Simulation summary

Pt5Sn2 (P4/mmm, tetragonal) / OFR2 (remark: doubtful: it includes the strain energy of another functional's geometry) / ΔHf -0.37 eV per atom
AcHgO6I (P312, trigonal) / HSE06+BSE / Eb (lowest direct exciton) 0.612 eV
Ti5Ge (Cmmm, orthorhombic) / GAM / volume per atom 16.5 Å³ per atom
MgBi4O8 (P-1, triclinic) / r²SCAN / conduction-band effective mass 0.67 m₀
ScV2B6 (P6/mmm) / GGA-PBEsol / softest optical mode frequency at q = 0 (negative if unstable) 287.4 cm^-1 / basal-plane resistivity due to electron-phonon scattering at 300 K 9.868 μΩ cm / c-axis ρe-ph at 300 K 9.645 μΩ cm / dimensionless electron–phonon coupling λel-ph 0.217 / mean free path le of conduction electrons at 300 K 12.55 nm
Ni2AgSn (P63/mmc, hexagonal) / PET-OMat-S (machine-learned potential) / polycrystalline shear modulus in the Voigt-Reuss-Hill approximation 31.51 GPa / Young's modulus (Voigt–Reuss–Hill average) 86.79 GPa / single-crystal elastic constant C11 177.5 GPa / single-crystal elastic constant C12 129.1 GPa / single-crystal elastic constant C13 66.75 GPa / single-crystal elastic constant C33 185.0 GPa
Sc6CuAuIn4 (I4/mmm), +3% biaxial strain in the (001) plane / r²SCAN / softest optical mode frequency at q = 0 (negative if unstable) -50.50 cm^-1
Mg3AgCu2 (P-3m1, trigonal) / r²SCAN / ΔHf -0.10 eV per atom
zinc-blende InP (F-43m), +1.6% uniaxial strain along [110] / r²SCAN / volume per atom 25.9 Å³ per atom; vs expt.: unstrained InP (F-43m): volume = 25.27 Å³/atom (diffraction)
Li3YSc2S3Te3 (P31m, trigonal), -1.6% biaxial strain parallel to (10-10) / GGA-PBEsol / E(ε) − E(0) 3.180 meV atom⁻¹ / average in-plane stress (tensile positive) -1.333 GPa
Ga2GeTe (I-42d, tetragonal), +3% equibiaxial strain in (001), other strain components zero / PET-OMat-S (machine-learned potential) / softest optical mode frequency at q = 0 (negative if unstable) 56.95 cm^-1
BiBr3 (C2/m, monoclinic) / LDA (remark: without LO-TO splitting) / highest optical phonon frequency at Γ 182 cm^-1